Within SCAN, MgCNi3 (Pm-3m) (-2.4% biaxial strain in the (001) plane) is found to have a density of states N(E) averaged over approximately EF ± 0.2 eV of 0.807 states/eV per atom.

HfSnS4 (P4/mmm) (under an applied pressure of 1 GPa) was studied in DFT (LDA), where its density of states N(E) averaged over approximately EF ± 0.2 eV equals 0.543 states/eV per atom.

Within DFT-PBE, Ba2NbTiO6 (P4/mmm) (shear strain of +4.5% between the [100] and [001] directions) is found to have a density of states N(E) averaged over approximately EF ± 0.2 eV of 0.222 states/eV per atom.

Within DFT-PBE, TaWCr2N2 (P4mm) (remark: doubtful) is found to have a density of states N(E) averaged over approximately EF ± 0.2 eV of 0.390 states/eV per atom.

Within vdW-DF-cx, Ga4AlAs2Sb3 (R3m) (remark: doubtful) is found to have a density of states N(E) averaged over approximately EF ± 0.2 eV of 0.029 states/eV per atom.

Within revPBE, Rb2BiPb3 (R-3m) (with the lattice vectors of K2BiPb3) (remark: doubtful) is found to have a density of states N(E) averaged over approximately EF ± 0.2 eV of 0.521 states/eV per atom.

Within rev-vdW-DF2, BeAl (P-6m2) (under an applied pressure of 4 GPa) is found to have a density of states N(E) averaged over approximately EF ± 0.2 eV of 0.390 states/eV per atom and an average electron speed at the Fermi level of 11.39 10⁵ m/s.

Ga2AlN2Sb (P3m1) was studied in rev-vdW-DF2, where its density of states N(E) averaged over approximately EF ± 0.2 eV equals 0.197 states/eV per atom.

Within DFT (LDA), IrPdGe (P4/nmm) is found to have a density of states N(E) averaged over approximately EF ± 0.2 eV of 0.684 states/eV per atom.

ScGaO3 (Pm-3m) was studied in revPBE, where its density of states N(E) averaged over approximately EF ± 0.2 eV equals 1.000 states/eV per atom, its Voigt–Reuss–Hill shear modulus equals 21.13 GPa, its Hill-averaged Young's modulus equals 59.20 GPa, its single-crystal elastic constant C11 equals 188.7 GPa, its single-crystal elastic constant C12 equals 54.60 GPa and its single-crystal elastic constant C44 equals 7.17 GPa.

NbWS3Se (P3m1) was studied in PBE+D3(BJ), where its density of states N(E) averaged over approximately EF ± 0.2 eV equals 0.455 states/eV per atom.

Within DFT-PBE, Nb2TiC (P63/mmc) is found to have a density of states N(E) averaged over approximately EF ± 0.2 eV of 1.180 states/eV per atom.

B2 ScAg was studied in DFT-PBEsol, where its density of states N(E) averaged over approximately EF ± 0.2 eV equals 0.839 states/eV per atom, its average electron speed at the Fermi level equals 4.452 10⁵ m/s, its Voigt–Reuss–Hill shear modulus equals 32.27 GPa, its Hill-averaged Young's modulus equals 86.73 GPa, its single-crystal elastic constant C11 equals 115.6 GPa and its single-crystal elastic constant C12 equals 80.96 GPa.

Mg2Sb (I4/mmm) was studied in DFT (r2SCAN), where its density of states N(E) averaged over approximately EF ± 0.2 eV equals 0.227 states/eV per atom.

Within DFT-PBEsol, zirconium mononitride (P63/mmc) is found to have a density of states N(E) averaged over approximately EF ± 0.2 eV of 0.265 states/eV per atom and an average electron speed at the Fermi level of 4.826 10⁵ m/s.

Fe2CoMn (P4/mmm) was studied in DFT-PBEsol, where its density of states N(E) averaged over approximately EF ± 0.2 eV equals 1.084 states/eV per atom, its average electron speed at the Fermi level equals 2.129 10⁵ m/s, its electron spin polarization in an energy window around EF equals 10.84 % and its maximum spin magnetic moment on a single atom equals 2.309 Bohr magnetons.

Within DFT-PBE, LaNiHgSi (Cmmm) (under biaxial strain of +1% in the (001) plane) is found to have a density of states N(E) averaged over approximately EF ± 0.2 eV of 0.693 states/eV per atom, an elastic strain energy of 1.906 meV/atom and a mean in-plane stress (negative in compression) of 1.408 GPa.

Within DFT-PBEsol, ZrW2TiSi4 (Pm) (shear strain of +1.5% between the [010] and [001] directions) is found to have a density of states N(E) averaged over approximately EF ± 0.2 eV of 0.647 states/eV per atom, an elastic strain energy of 1.212 meV/atom and a σ_shear of 1.754 GPa.

Nd2CuO4 (I4/mmm) (+0.75% biaxial strain in the (001) plane) was studied in PBEsol+U, where its density of states N(E) averaged over approximately EF ± 0.2 eV equals 1.161 states/eV per atom, its electron spin polarization in an energy window around EF equals 94.11 % and its maximum spin magnetic moment on a single atom equals 2.760 Bohr magnetons. Measurements on unstrained Nd2CuO4 (I4/mmm) find an ordered moment of 1.3 μB (for Nd, 0.4 K, neutron diffraction).

LiMgPt4 (P-6) (under biaxial strain of +1.2% in the (0001) plane) was studied in PW91, where its density of states N(E) averaged over approximately EF ± 0.2 eV equals 0.515 states/eV per atom, its elastic strain energy equals 4.192 meV/atom and its mean in-plane stress (negative in compression) equals 3.602 GPa.

Zr2Ta3C5 (C2/m) (under biaxial strain of +1.5% in the (001) plane) was studied in DFT-PBEsol, where its density of states N(E) averaged over approximately EF ± 0.2 eV equals 0.297 states/eV per atom, its elastic strain energy equals 10.23 meV/atom and its mean in-plane stress (negative in compression) equals 9.277 GPa.

BaPd2PAs (P4mm) was studied in DFT-PBEsol, where its density of states N(E) averaged over approximately EF ± 0.2 eV equals 0.385 states/eV per atom.

Ge2Ga2Te5 (R3m) (under biaxial strain of +0.75% in the (0001) plane) was studied in rev-vdW-DF2 (remark: doubtful), where its density of states N(E) averaged over approximately EF ± 0.2 eV equals 0.298 states/eV per atom.

Within optB88-vdW, Hf (Fm-3m) is found to have a density of states N(E) averaged over approximately EF ± 0.2 eV of 1.481 states/eV per atom and an average electron speed at the Fermi level of 4.718 10⁵ m/s.

Within DFT (LDA), TiP-type zirconium monoarsenide (P63/mmc) is found to have a density of states N(E) averaged over approximately EF ± 0.2 eV of 0.303 states/eV per atom.

Within vdW-DF-cx, HfMoCN (R3m) is found to have a density of states N(E) averaged over approximately EF ± 0.2 eV of 0.390 states/eV per atom and an average electron speed at the Fermi level of 5.065 10⁵ m/s.

Within DFT-PBEsol, CoCu (P63/mmc) is found to have a density of states N(E) averaged over approximately EF ± 0.2 eV of 1.032 states/eV per atom, an average electron speed at the Fermi level of 3.167 10⁵ m/s, an electron spin polarization in an energy window around EF of -66.42 % and a maximum spin magnetic moment on a single atom of 1.608 Bohr magnetons.

LuGa3 (Pm-3m) was studied in PBE+D4, where its density of states N(E) averaged over approximately EF ± 0.2 eV equals 0.377 states/eV per atom and its average electron speed at the Fermi level equals 8.121 10⁵ m/s.

Within DFT (LDA), SnSi3 (Pmma) (with the lattice vectors of GeSi3) is found to have a density of states N(E) averaged over approximately EF ± 0.2 eV of 0.130 states/eV per atom.

Within PW91, Sn (Pm-3m) (remark: doubtful) is found to have a density of states N(E) averaged over approximately EF ± 0.2 eV of 0.569 states/eV per atom and an average electron speed at the Fermi level of 13.27 10⁵ m/s.

Within rSCAN, NiAgCu2In2 (P-6m2) (under an applied pressure of 4.5 GPa) is found to have a density of states N(E) averaged over approximately EF ± 0.2 eV of 0.300 states/eV per atom.

Within DFT (r2SCAN), Ga2NP (P3m1) (uniaxial strain ε = +2.4% along [0001]) is found to have a density of states N(E) averaged over approximately EF ± 0.2 eV of 0.075 states/eV per atom, an elastic strain energy of 6.989 meV/atom and a uniaxial stress (tension positive) of 5.796 GPa.